Within r2SCAN+U, at 300 K with vibrations, Li4MoO5 (P-1) is found to have a volume at 300 K with vibrations by r2SCAN+U of 9.07 Å³ per atom. In experiments on it, the volume is 8.91 Å³/atom (diffraction).
FeCrO3 (R3c, no. 161) was studied in r2SCAN+U, at 300 K with vibrations, where its volume at 300 K with vibrations by r2SCAN+U equals 10.01 Å³ per atom.
Within r2SCAN+U, at 300 K with vibrations, delafossite copper scandium oxide (R-3m, no. 166) is found to have a volume at 300 K with vibrations by r2SCAN+U of 12.85 Å³ per atom. In the lab, it shows a volume of 12.75 Å³/atom (diffraction).
nickel dioxide (NiO2) (Fd-3m, no. 227) was studied in r2SCAN+U, at 300 K with vibrations, where its volume at 300 K with vibrations by r2SCAN+U equals 10.11 Å³ per atom.